DFT results

orthorhombic ordered Mg₀.₅Zn₀.₅O in Pmn2₁, #31; DFT (LDA); theoretical smallest direct gap: 1.821 eV; vs measured: Mg0.5Zn0.5O (alloy, P63mc): band gap 4.5 eV (film)
GeSi3O8 in Cmmm, +1.6% biaxial strain in the (001) plane, other dimensions held; TPSS; theoretical smallest direct gap: 3.449 eV
Zn₂PCl, isolated sheet; DFT-PBEsol (remark: doubtful: the gap is so narrow that the bands may be crossed or inverted); theoretical smallest direct gap: 0.085 eV
orthorhombic AuBiSn₂O₆ in Pmm2, #25; HSE06@PBE; theoretical smallest direct gap: 1.489 eV
W3MoS8 in P-6m2, -2.25% biaxial strain in the (0001) plane, other dimensions held; HSE06@PBE; theoretical smallest direct gap: 2.397 eV; vs measured: Mo0.25W0.75S2 (alloy, P63/mmc): optical gap 1.9 eV (1 layer, reflectance contrast at room temperature)
orthorhombic Al₂B₂N₃P in Pmm2, #25; GW (G0W0@PBEsol); theoretical smallest direct gap: 2.310 eV
In5Cl9 in R-3c, -1.2% biaxial strain in the (0001) plane; LAK; theoretical smallest direct gap: 3.290 eV
BaPbZr2O6 in Pmm2; HSE06@PBE; theoretical smallest direct gap: 4.910 eV
CdZnSi2S6 in R3, +3.38% shear strain between [11-20] and [1-100]; HSE06@PBE; theoretical smallest direct gap: 2.383 eV
ScYAl2N4 in Pm; GW (G0W0@PBE); theoretical smallest direct gap: 3.595 eV
tetragonal Sr₂ZrSnO₆ in I4/m, #87; PBE0@PBE; theoretical smallest direct gap: 6.795 eV
BiSbTa₂O₄S₄, isolated sheet; DFT-HSE06; theoretical smallest direct gap: 3.093 eV
Mg3ZnO4 in C2/m; HSE06@PBE; theoretical smallest direct gap: 5.226 eV
GeSSe, isolated sheet, on the lattice of SnSSe; BLYP; theoretical smallest direct gap: 0.742 eV
monoclinic ordered In₀.₅Al₀.₅S₀.₇₅Se₀.₂₅ in Pm, #6, +1.5% biaxial strain in the (010) plane; HSE06@PBE; theoretical smallest direct gap: 2.717 eV
trigonal Hf₂TiS₃Se₃ in P3m1, #156, +2.4% biaxial strain in the (0001) plane; r2SCAN0; theoretical smallest direct gap: 1.755 eV